First-principles data

Li2TaNbO6 (space group R-3), +0.8% biaxial strain in the (0001) plane / PBEsol / electron effective mass 0.61 mₑ
Au₂O₃ (space group Fdd2) / PBE / atomic volume 13.9 Å³/atom; vs observed: volume = 12.95 Å³/atom (diffraction)
moncheite (PtTe₂), +1% strain applied along the [0001] axis / r²SCAN+D3(BJ) / density of states within about 0.2 eV of the Fermi energy 0.389 states/eV per atom / average Fermi velocity 5.539 10⁵ m/s / strain energy per atom 0.231 meV per atom / axial stress under uniaxial loading (tensile positive) 0.322 GPa
HfSnO₄ (space group Cmmm), +3% (001) biaxial strain / HSE06 / computed direct band gap 3.575 eV
InGa₂As₃ (space group P3m1) / PBE0 / computed E_gap 1.04 eV
Fe3Ge (space group Pm-3m) / r²SCAN / density of states within about 0.2 eV of the Fermi energy 0.455 states/eV per atom / average Fermi velocity 4.882 10⁵ m/s / spin polarization near the Fermi level 4.88 % / largest local magnetic moment (spin contribution) 2.620 μB; vs observed: ordered moment = 2.2 μB (for Fe, magnetization and Mossbauer spectroscopy)
Ba₂SrZr₂SnO₉ (space group P3m1), +2% (0001) biaxial strain / PBE0@PBE / computed E_gap 6.24 eV
WTeCrMoO₁₂ (space group P4) / HSE06 (remark: doubtful: the step to a band edge, which was taken from another method's bands, may not hold here) / computed direct band gap 1.319 eV
Ag₆GeCrS₈ (space group Pm), +2% (010) biaxial strain / HSE06 / computed E_gap 0.68 eV
InGaAl2P4 (space group R3m), +1.5% biaxial strain in the (10-10) plane / PBEsol / atomic volume 22.0 Å³/atom
ZnSbBiS (space group P4/nmm), at 3 GPa / r²SCAN / atomic volume 23.2 Å³/atom
L12 MgAg3 (space group Pm-3m), +0.5% biaxial strain in the (001) plane / WC / density of states within about 0.2 eV of the Fermi energy 0.285 states/eV per atom / average Fermi velocity 12.55 10⁵ m/s
Ca₂AgSn (space group Amm2), uniaxially strained by -2.4% along [001], zero transverse strain / PBEsol (remark: doubtful) / strain energy per atom 4.525 meV per atom
ZrVN₂ (space group Imm2) / PET-OMat-S (machine-learned potential) / atomic volume 10.6 Å³/atom
SnWSe₄ (space group P2/m) / TPSS / density of states within about 0.2 eV of the Fermi energy 0.379 states/eV per atom
Sc2InY2N5 (space group Immm) / PBE (remark: doubtful: it includes the strain energy of another functional's geometry) / ΔE_f -1.33 eV atom⁻¹